At the GGA-PBE level, t-HfO2 (-1% [001] uniaxial strain) (remark: without LO-TO splitting) shows an ω_max(Γ) of 657 cm-1. Measurements on unstrained HfO2 (P21/c) find a highest zone-centre phonon of 773 cm⁻¹ (Raman scattering).
At the SevenNet-0 (machine-learned potential) level, cubic Mg3P2 (Pn-3m, #224) (biaxially strained by +0.75% in the (111) plane) (remark: without LO-TO splitting) shows an ω_max(Γ) of 320 cm-1.
At the DFT-LDA level, Tl2ClI (R-3m) (remark: without LO-TO splitting) shows an ω_max(Γ) of 120 cm-1.
At the MACE-MPA-0 (machine-learned potential) level, orthorhombic ScPb2NbO6 (Amm2, #38) (remark: without LO-TO splitting) shows an ω_max(Γ) of 696 cm-1.
According to PET-OMAD-S (machine-learned potential), hexagonal Ba4Ta2O9 (P63/m, #176) ((0001)-plane biaxial strain: +2.4%, cell clamped out of plane) (remark: without LO-TO splitting) has an ω_max(Γ) of 748 cm-1.
According to MACE-MPA-0 (machine-learned potential), tetragonal CaPbZr2O6 (P4/mmm, #123) (remark: without LO-TO splitting) has an ω_max(Γ) of 774 cm-1.
At the PET-OMAD-S (machine-learned potential) level, Sc4InAlN6 (Cm) (remark: without LO-TO splitting) shows an ω_max(Γ) of 668 cm-1.
According to GGA-PBE, rhombohedral CdSiO3 (R-3c, #167) (at the lattice parameters of MgSiO3) (remark: without LO-TO splitting) has an ω_max(Γ) of 911 cm-1.
According to GGA-PBEsol, tetragonal ThPt2Si2 (I4/mmm, #139) (remark: without LO-TO splitting) has an ω_max(Γ) of 428 cm-1.
According to PET-OMAD-S (machine-learned potential), CuPt-ordered InGaSb2 (remark: without LO-TO splitting) has an ω_max(Γ) of 201 cm-1.
At the CHGNet 0.3.0 (machine-learned potential) level, cubic Li3Bi (remark: without LO-TO splitting) shows an ω_max(Γ) of 272 cm-1.
According to GGA-PBEsol, a two-dimensional (2D) nanosheet of In2SeS (+2.4% in-plane biaxial strain) (remark: without LO-TO splitting) has an ω_max(Γ) of 257 cm-1.
According to PET-OMAD-S (machine-learned potential), HfTiC2 (P4/mmm) (remark: without LO-TO splitting) has an ω_max(Γ) of 646 cm-1.
According to GGA-PBE, tetragonal LiBiGe2O6 (P4/mmm, #123) (remark: without LO-TO splitting) has an ω_max(Γ) of 817 cm-1.
At the GGA-PBEsol level, cubic Cs2SeBr6 (Fm-3m, #225) (biaxially strained by -1% in the (001) plane) (remark: without LO-TO splitting) shows an ω_max(Γ) of 218 cm-1.
At the GGA-PBEsol level, trigonal Sr3HfTi2O9 (P-3m1, #164) (remark: without LO-TO splitting) shows an ω_max(Γ) of 856 cm-1.
According to PBE+D3(BJ), trigonal InGa3Se4 (P3m1, #156) (remark: without LO-TO splitting) has an ω_max(Γ) of 296 cm-1.
According to GGA-PBE, cubic CsO4Cl (F-43m, #216) (remark: without LO-TO splitting) has an ω_max(Γ) of 1013 cm-1.
At the DFT-LDA level, NaCl-type VH (remark: without LO-TO splitting) shows an ω_max(Γ) of 1069 cm-1.
At the rev-vdW-DF2 level, cubic Zn4Se3S (P-43m, #215) (remark: without LO-TO splitting) shows an ω_max(Γ) of 277 cm-1.
At the GGA-PBE level, a two-dimensional (2D) nanosheet of WS2 (remark: without LO-TO splitting) shows an ω_max(Γ) of 427 cm-1.
According to PET-OMat-S (machine-learned potential), hcp Y (P63/mmc, #194) (+1.5% axial strain along [11-20] at fixed cross-section) (remark: without LO-TO splitting) has an ω_max(Γ) of 143 cm-1.
According to PET-OMat-S (machine-learned potential), orthorhombic Mn2CrCo (Pmm2, #25) (remark: without LO-TO splitting) has an ω_max(Γ) of 309 cm-1.
At the MACE-MPA-0 (machine-learned potential) level, tetragonal Fe4CoMnNi2 (P4/mmm, #123) (remark: without LO-TO splitting) shows an ω_max(Γ) of 254 cm-1.
According to MACE-MPA-0 (machine-learned potential), tetragonal rutile SnO2 ((001)-plane biaxial strain: +2%, cell clamped out of plane) (remark: without LO-TO splitting) has an ω_max(Γ) of 661 cm-1. Experimentally, unstrained SnO2 (P42/mnm) has a highest zone-centre phonon of 781 cm⁻¹ (Raman).
At the GGA-PBE level, γ-ZrH (pressure: 12 GPa) (remark: without LO-TO splitting) shows an ω_max(Γ) of 1455 cm-1.
According to PET-MAD-S 1.6 (machine-learned potential), hexagonal BeSiN2 (P-6m2, #187) (remark: without LO-TO splitting) has an ω_max(Γ) of 1066 cm-1.
According to DFT-LDA, trigonal HgZnSSe (P3m1, #156) (remark: without LO-TO splitting) has an ω_max(Γ) of 325 cm-1.
At the PET-MAD-S 1.6 (machine-learned potential) level, trigonal TiTaNb2N4 (P3m1, #156) (remark: without LO-TO splitting) shows an ω_max(Γ) of 714 cm-1.
According to GGA-PBE, monoclinic MgV2O6 (C2/m, #12) (pressure: 2.5 GPa) (remark: without LO-TO splitting) has an ω_max(Γ) of 995 cm-1. In the lab, MgV2O6 (monoclinic brannerite-type, C2/m) at ambient pressure shows a highest zone-centre phonon of 922 cm⁻¹ (powder, 300 K, Raman).
At the PET-OMAD-S (machine-learned potential) level, cubic Cu2O (Pn-3m, #224) (biaxially strained by -1.2% in the (111) plane) (remark: without LO-TO splitting) shows an ω_max(Γ) of 664 cm-1. In experiments on unstrained Cu2O (Pn-3m), the highest zone-centre phonon is 79 meV (Γ4- (Γ15-) mode).
According to GGA-PBE, rock-salt InN (Fm-3m) (remark: without LO-TO splitting) has an ω_max(Γ) of 248 cm-1. Experiment gives InN (F-43m) a highest zone-centre phonon of 457 cm⁻¹ (film, Raman scattering).